compound & space group & system & theory & remark & result & experiment \\
\hline
tetragonal Fe$_2$SSe & P4/nmm & - & rev-vdW-DF2 & doubtful & density of states within about 0.2 eV of the Fermi energy 0.641 states/eV per atom & - \\
monoclinic NiCo$_2$Fe & C2/m & +3% uniaxial deformation along [010] & r²SCAN+rVV10 & - & density of states within about 0.2 eV of the Fermi energy 0.845 states/eV per atom; average electron speed at the Fermi level 3.169 10⁵ m/s; spin polarization P close to the Fermi level -68.61 %; maximum local spin moment 2.904 μB; strain energy 7.278 meV atom⁻¹; stress along the uniaxial loading direction (positive for tension) 6.258 GPa & - \\
NbTa5IrPt & Pmm2 & on the lattice of NbMo5IrPt & vdW-DF-cx & - & density of states within about 0.2 eV of the Fermi energy 0.650 states/eV per atom & - \\
ScVAs3I3 & Pm & -2.4% biaxial strain in the (001) plane & PBE+D3(BJ) & - & density of states within about 0.2 eV of the Fermi energy 0.433 states/eV per atom; spin polarization P close to the Fermi level 62.06 %; maximum local spin moment 1.977 μB; strain energy 7.642 meV atom⁻¹; average in-plane stress (tensile positive) -1.931 GPa & - \\
hexagonal gallium phosphide & P6$_3$/mmc & - & DFT-LDA & - & density of states within about 0.2 eV of the Fermi energy 0.395 states/eV per atom & - \\
vanadium dioxide(R) & - & - & DFT (PBEsol) & - & density of states within about 0.2 eV of the Fermi energy 0.777 states/eV per atom & - \\
TaSnS3Se & P3m1 & - & PBE+rVV10L & - & density of states within about 0.2 eV of the Fermi energy 0.338 states/eV per atom & - \\
ferrous chloride & - & ultrathin sheet, at the lattice parameters of MgCl$_2$ & DFT (PBE) & - & density of states within about 0.2 eV of the Fermi energy 0.947 states/eV per atom; spin polarization P close to the Fermi level -100 %; maximum local spin moment 3.542 μB & - \\
CsCl-type ruthenium aluminide & - & - & RPBE & - & density of states within about 0.2 eV of the Fermi energy 0.827 states/eV per atom; average electron speed at the Fermi level 5.343 10⁵ m/s & - \\
rutile-type molybdenum dioxide & - & - & DFT (PBEsol) & - & density of states within about 0.2 eV of the Fermi energy 0.326 states/eV per atom & - \\
R8 germanium & - & (11$\bar{2}$0) biaxial strain, ε$_∥$ = -2.25%, ε$_⊥$ = 0 & GFN1-xTB (tight binding) & - & density of states within about 0.2 eV of the Fermi energy 0.089 states/eV per atom; strain energy 10.41 meV atom⁻¹; average in-plane stress (tensile positive) -3.511 GPa & - \\
fct FePt & - & - & r2SCAN meta-GGA & - & density of states within about 0.2 eV of the Fermi energy 0.605 states/eV per atom; average electron speed at the Fermi level 5.511 10⁵ m/s; spin polarization P close to the Fermi level -54.77 %; maximum local spin moment 3.295 μB & ordered moment 2.8 μB (for Fe, by neutron diffraction, on a bulk sample) \\
rhombohedral NiIrSi$_4$ & R$\bar{3}$m & - & DFT (PBEsol) & - & density of states within about 0.2 eV of the Fermi energy 0.220 states/eV per atom & - \\
D022-Ga$_3$Ti & - & - & r2SCAN meta-GGA & - & density of states within about 0.2 eV of the Fermi energy 0.330 states/eV per atom; average electron speed at the Fermi level 6.048 10⁵ m/s & - \\
Mg3Cd5 & P3m1 & +3% uniaxial strain along [1-100], other dimensions held & DFT (PBEsol) & - & density of states within about 0.2 eV of the Fermi energy 0.368 states/eV per atom; stress along the uniaxial loading direction (positive for tension) 1.885 GPa & - \\
FePTe3 & R-3 & - & rev-vdW-DF2 & - & density of states within about 0.2 eV of the Fermi energy 0.585 states/eV per atom & - \\